First-principles data

rev-vdW-DF2 gives W<sub>3</sub>N (P6<sub>3</sub>22) an atomic volume of 13.2 Å3/atom.
HSE06 hybrid DFT predicts that NaAg<sub>3</sub>Br<sub>3</sub>I (P4/mmm) has a calculated E<sub>g</sub> of 1.81 eV.
r²SCAN+D3(BJ)-ATM predicts that HgMg3Se3Te (P3m1) (+2.4% biaxial strain in the (11-20) plane) has an atomic volume of 28.9 Å3/atom.
HSE06 hybrid DFT predicts that ordered Cd<sub>0.25</sub>Hg<sub>0.75</sub>Se<sub>0.5</sub>S<sub>0.25</sub>Te<sub>0.25</sub> (Cm) has an atomic volume of 29.9 Å3/atom.
r²SCAN+SOC gives BaCaAsF (P4/nmm) an atomic volume of 26.8 Å3/atom.
GGA-PBEsol gives Ir<sub>4</sub>Bi<sub>3</sub>SbP<sub>4</sub> (P1) (remark: doubtful: the gap is so narrow that the bands may be inverted) a m<sub>h</sub>* (harmonic average over directions) of 0.389 m_0.
GFN1-xTB (tight binding) predicts that β1-Ni<sub>3</sub>Si (-1% [110] uniaxial strain) has an elastic strain energy of 0.075 meV per atom and a σ (uniaxial, tension positive) of -0.520 GPa.
GGA-PBEsol gives W<sub>2</sub>B (I4/mcm) (+1.5% [100] uniaxial strain) an average DOS within approximately ±0.2 eV of the Fermi level of 0.584 states/eV per atom, an elastic strain energy of 3.711 meV per atom and a σ (uniaxial, tension positive) of 6.438 GPa.
HSE06 hybrid DFT predicts that YPdAlSi<sub>2</sub> (I-4m2) has an average DOS within approximately ±0.2 eV of the Fermi level of 0.255 states/eV per atom.
HSE12s gives Sc4InSiC2 (P-6m2) an average DOS within approximately ±0.2 eV of the Fermi level of 0.226 states/eV per atom.
DFT-LDA gives TiCoPtAl (I-4m2) (remark: doubtful: the average over energy may be far from the value at the Fermi level itself, and can even change the other way) an average DOS within approximately ±0.2 eV of the Fermi level of 0.548 states/eV per atom.
GGA-PBEsol predicts that Al<sub>3</sub>AsSb<sub>2</sub> (Pmm2) has an effective mass of electrons of 0.15 m_0.
optB88-vdW predicts that HfPtSSe<sub>3</sub> (P3m1) (remark: without LO-TO splitting) has a highest-frequency Γ mode without LO–TO splitting of 293 cm-1.
PBEsol+SOC gives PtNi5Sn2 (I4/mmm) a calculated E<sub>g</sub> of 0.00 eV.
HSE06 hybrid DFT gives Na2HfZr3N6 (Cm) (remark: doubtful: it includes the strain energy of another functional's geometry) an alloy formation enthalpy from the P-3m1 parent compounds NaHf<sub>2</sub>N<sub>3</sub> and NaZr<sub>2</sub>N<sub>3</sub> of 0.226 meV per atom.
MACE-MPA-0 (machine-learned potential) predicts that Mg2LiInS4 (I-42m) has a heat of formation of -1.19 eV per atom.
DD-RSH-CAM gives K<sub>2</sub>TlAsCl<sub>6</sub> (R3) a calculated E<sub>g</sub> of 4.15 eV.
r2SCAN meta-GGA predicts that Cd<sub>2</sub>ZrO<sub>4</sub> (Imma) (in the Mg<sub>2</sub>ZrO<sub>4</sub> lattice) has an average nearest-neighbor distance of 2.041 angstrom and a mean radius of the first coordination shell around the cadmium site of 2.114 angstrom.
MACE-MPA-0 (machine-learned potential) gives TaNbInC (P-3m1) (remark: without LO-TO splitting) a highest-frequency Γ mode without LO–TO splitting of 550 cm-1.
r2SCAN meta-GGA gives Sc2In2GaN5 (R3m) a calculated direct gap E<sub>g</sub>,dir of 2.266 eV.
revM06 gives Sc2Se3 (Immm) (-0.5% uniaxial strain along [010]) a calculated direct gap E<sub>g</sub>,dir of 3.832 eV. When unstrained Sc2Se3 (Fddd) is measured, the band gap is 2.13 eV.
GGA-PBEsol predicts that In<sub>5</sub>NP<sub>2</sub>As<sub>2</sub> (R3m) (ε<sub>biax</sub> = -1.6% in the (0001) plane) has an atomic volume of 23.8 Å3/atom.
r²SCAN+rVV10 predicts that Mg<sub>4</sub>LaZn (P4/mmm) has a heat of formation of -0.07 eV per atom.
r2SCAN meta-GGA predicts that CuAlSTe (Cc) (ε<sub>biax</sub> = +3% in the (001) plane) has a unit-cell parameter a of 8.241 angstrom, a lattice parameter b of 8.241 angstrom, a unit cell dimension c of 6.738 angstrom, a volumetric mass density of 4.519 g/cc, an average nearest-neighbor distance of 2.390 angstrom and a d<sub>min</sub>(Te–first shell) of 2.618 angstrom.
HSEsol gives KScTe<sub>2</sub> (P6<sub>3</sub>/mmc) an atomic volume of 31.5 Å3/atom.
PET-MAD-S 1.6 (machine-learned potential) gives tetragonal scheelite BiVO<sub>4</sub> (I4<sub>1</sub>/a) an atomic volume of 12.7 Å3/atom. In experiments on BiVO4 (Pbcn), the volume is 13.51 Å³/atom (diffraction).
PBEsol+D3(BJ) gives ordered GaP<sub>0.75</sub>As<sub>0.25</sub> (P3m1) (ε<sub>biax</sub> = +1% in the (11-20) plane) an atomic volume of 20.9 Å3/atom.
MS2 predicts that CdSn<sub>2</sub>Se<sub>2</sub>Te (P3m1) (ε<sub>biax</sub> = -3% in the (0001) plane) has an average DOS within approximately ±0.2 eV of the Fermi level of 0.073 states/eV per atom.
SevenNet-l3i5 (machine-learned potential) gives ScLaPt<sub>2</sub>Al<sub>2</sub> (P-3m1) a heat of formation of -1.06 eV per atom.
GGA-PBEsol predicts that BaMgZn2Al2 (P-3m1) has a heat of formation of -0.19 eV per atom.
r²SCAN+D3(BJ)-ATM predicts that Zr2Te4SeS (Pm) has an atomic volume of 27.4 Å3/atom.
rVV10 predicts that V<sub>2</sub>CP<sub>2</sub> (C2/m) has a unit-cell parameter a of 5.274 angstrom, a lattice parameter b of 3.045 angstrom, a unit cell dimension c of 7.623 angstrom, a volumetric mass density of 4.899 g/cc, an average nearest-neighbor distance of 2.227 angstrom and a β (conventional cell) of 103.2 degrees.